With HSE06, we obtain for Sr₂TeOF₆ in Cc a computed direct gap Eg^dir of 5.85 eV.

Calculations on Pt₃Y₂Si in P1̄ (spin-unpolarized) with r²SCAN yield an average volume per atom of 19.3 A^3/atom.

Calculations on CaKSb in P4/nmm with GGA-PBE yield an E_form of -0.81 eV atom⁻¹.

Calculations on CrICl in C2/c with r²SCAN+U yield a net magnetic moment μ of 0.00 μB/atom.

Calculations on B2 FeV with GGA-PBE yield a volumetric mass density of 7.42 g/cm3, a decomposition energy ΔEd (compound minus competing phases) of 21 meV atom⁻¹, a cohesive energy Ec of 5.28 eV atom⁻¹ and a density of states at the Fermi energy of 1.27 per eV per atom.

With r²SCAN+rVV10, we obtain for RuHgBr₂F₄ in C2/m a largest local moment of 1.14 μ_B, a saturation magnetization of 0.00 T and an E(lowest non-FM order) − E(FM) of -4 meV per magnetic atom.

With HSE06, we obtain for Au₂K₄O in P6̄2m a computed band gap Eg of 1.33 eV.

With r²SCAN, we obtain for ReMnMg₂O₆ in R3 a volumetric mass density of 6.06 g/cm3 and a cohesive energy Ec of 5.40 eV atom⁻¹.

With a study of an altermagnet's splitting in HSE06 (with r²SCAN+U+rVV10's k-mesh correction), we obtain for MnCl₂ in Pnnm (remark: from a coarse k-mesh) an average altermagnetic splitting ⟨ΔE⟩ from HSE06 of 0.101 eV.

Calculations on Sn₂SrICl₅ in Ama2 (ion: Cl, by: vacancy) with the learned potential PET-MAD (on structures that it relaxed and DFT didn't) yield an Em for Cl vacancy migration (ML potential) of 0.36 eV and a Cl vacancy migration barrier for 3D diffusion (machine-learning potential) of 0.61 eV.

Calculations on Sr₃Ag₂O₄Br₂ in I4/mmm with rev-vdW-DF2 yield a net magnetic moment μ of 0.00 μB/atom.

With r²SCAN, we obtain for Pt₂La₂O₅ in P4₂/m a net magnetic moment μ of 0.00 μB/atom.

Calculations on ZrIBr in Pmn2₁ with r²SCAN+rVV10 yield a net magnetic moment μ of 0.00 μB/atom.

With r²SCAN, we obtain for Zn₃RuY₂ in R3̄m a volumetric mass density of 7.25 g/cm3, a decomposition energy ΔEd (compound minus competing phases) of 9 meV atom⁻¹, a cohesive energy Ec of 3.57 eV atom⁻¹ and a density of states at the Fermi energy of 0.53 per eV per atom.

With r²SCAN, we obtain for Fe₂BaO₂S₂ in Fmmm an E_form of -1.59 eV atom⁻¹.

With r²SCAN, we obtain for Mn₄Na₄P₃N in Cmcm a net magnetic moment μ of 0.00 μB/atom.

Calculations on LuTbCF₂ in P3m1 with GGA-PBEsol yield an E_form of -2.42 eV atom⁻¹.

With PET-MAD, harmonic (on a structure that the potential relaxed and DFT didn't), we obtain for Hg₄CsCl₅ in C2/m a lowest Γ-point optical phonon frequency from a machine-learned potential (negative if imaginary) of 12 cm⁻¹, a highest zone-centre mode wavenumber from an ML force field neglecting LO/TO splitting of 274 cm⁻¹, a lowest cell-doubling zone-boundary phonon frequency (MLIP, imaginary modes shown as negative) of 6 cm⁻¹, a most negative phonon frequency (MLIP, 0 if no imaginary modes) of 0 cm⁻¹, an upper limit of the phonon spectrum predicted by an ML potential of 297 cm⁻¹ and a MLIP-predicted mean phonon wavenumber of 102 cm⁻¹.

Experimentally, Mn2CaO4 (Pbcm) has a volume of 10.64 Å³/atom (2 K, diffraction). Calculations on Mn₂CaO₄ in Ama2 with r²SCAN+U+rVV10 yield an average volume per atom of 10.7 A^3/atom.

With GGA-PBEsol, we obtain for CuCd(OH)4 in P21 a frontier d-band width W of 0.64 eV, a dominant hopping parameter t for the frontier d bands of 0.056 eV and an energy spread of the frontier d-orbital levels of 0.00 eV.

As measured, WSrO4 (I41/a) has a formation enthalpy of -1639 kJ/mol (298 K, Barin's thermochemical tables). With GGA-PBE, we obtain for WSrO₄ in I4₁/amd an E_form of -2.67 eV atom⁻¹.

Calculations on Hg₃Tl₄O₄ in P2/m with r²SCAN yield an average volume per atom of 23.7 A^3/atom.

As measured, Ca2GeO4 (Pnma) has a density of 3.53 g/cm³ (γ, olivine type). With r²SCAN, we obtain for Ca2GeO4 in Pnma a volumetric mass density of 3.56 g/cm3, a decomposition energy ΔEd (compound minus competing phases) of -34 meV atom⁻¹ and a cohesive energy Ec of 5.58 eV atom⁻¹.

With r²SCAN, we obtain for Mn4FeCo2 in R-3m a volumetric mass density of 7.27 g/cm3, a cohesive energy Ec of 3.81 eV atom⁻¹ and a density of states at the Fermi energy of 0.47 per eV per atom.